## BiKSe2 (R3m), neutral missing Se atom (site 2 of 2), 28-atom cell
r²SCAN0 results
calculated widest gap near the Fermi level: 2.114 eV
calculated gap between filled and empty levels: 2.114 eV
experiment: undoped BiKSe2 (R-3m): band gap = 1.09 eV (powder, diffuse reflectance)

## O2SrZn (Pna21), (010) face, 10.8 Å film
HISS results
remark: doubtful: it includes the strain energy of another functional's geometry
surface energy: 0.74 J/m2

## Ag2CdSSe3Si (Cm), Cu-for-Cd substitution, 1 in 4
HSE06 results
calculated widest gap near the Fermi level: 1.178 eV
calculated gap between filled and empty levels: 0.000 eV
net spin moment of the cell: 1 μB
largest spin moment on one atom: 0.300 μB

## BaCu3O4 (Cmmm), Co substituting for Cu (site 2 of 2), 1 in 12
vdW-DF-cx results
remark: doubtful: the moment doesn't fit the electron count, so bands are partly filled on this k-mesh
net spin moment of the cell: 2.842 μB
largest spin moment on one atom: 1.668 μB